Bi<sub>4</sub>Pb<sub>7</sub>Se<sub>13</sub> [C2/m, No. 12] was studied in DFT-PBEsol, where its cell volume per atom equals 28.6 Å³ per atom. Experiment gives it a volume of 28.80 Å³/atom (300 K, diffraction).

Within r²SCANh, CuY [Pm-3m, No. 221] is found to have a lattice constant a of 3.468 Å. As measured, it has a = 3.476 Å (CsCl type, 298 K).

tetragonal BiOI [P4/nmm, No. 129] was studied in vdW-DF-cx, where its lattice constant a equals 3.993 Å and its c equals 9.114 Å. Measurements on it find a = 3.984, c = 9.128 Å (tetragonal).

Within LC-ωPBE, CdNa<sub>2</sub>Ge<sub>2</sub>Se<sub>6</sub> [Cc, No. 9] (structure relaxed with r2SCAN+rVV10) is found to have a calculated energy gap of 7.11 eV.

tetragonal Na<sub>3</sub>SbS<sub>4</sub> [P-42<sub>1</sub>c, No. 114] was studied in PBE0, where its calculated smallest direct band-gap energy E<sub>g</sub>,dir equals 3.88 eV.

Within DFT-r2SCAN, CsGdHgSe3 [Cmcm] is found to have a m<sub>spin</sub>(Gd) of 6.98 Bohr magnetons.

Within AM05, C14 Ru<sub>2</sub>Gd is found to have a net spin moment of 2.28 μB/atom. Experimentally, Ru2Gd (P63/mmc) has a saturation moment per atom of 2.12 μB (C14).

Hf2SnC MAX phase [P63/mmc] was studied in optB86b-vdW, where its formation enthalpy equals -0.82 eV atom⁻¹.

Heusler GaVMn<sub>2</sub> [Fm-3m, No. 225] was studied in revTPSS, where its formation enthalpy equals -0.31 eV atom⁻¹.

Nb<sub>6</sub>K<sub>4</sub>O<sub>17</sub> [Pna2<sub>1</sub>, No. 33] was studied in B3LYP, where its cell volume per atom equals 16.1 Å³ per atom. In experiments on Nb6K4O17 (Pna21), the volume is 15.55 Å³/atom (diffraction).

Within r²SCAN+D3, hcp Dy [P6<sub>3</sub>/mmc, No. 194] is found to have a C<sub>33</sub> of 88.8 GPa, a C<sub>44</sub> of 28.0 GPa and a C<sub>66</sub> of 28.6 GPa. Experimentally, it has a C33 of 78.71 GPa (hexagonal, single crystal, 298 K), a C44 of 24.7 GPa (single crystal, 300 K) and a C66 of 26.4 GPa (hexagonal, single crystal, 4.2 K).

Within optB86b-vdW, Mg3Al2Si3O12 [Ia-3d] is found to have a formation enthalpy of -3.03 eV atom⁻¹. When it is measured, the formation enthalpy is -6286.5 kJ/mol (pyrope, 298 K, assessed for consistency with phase equilibria).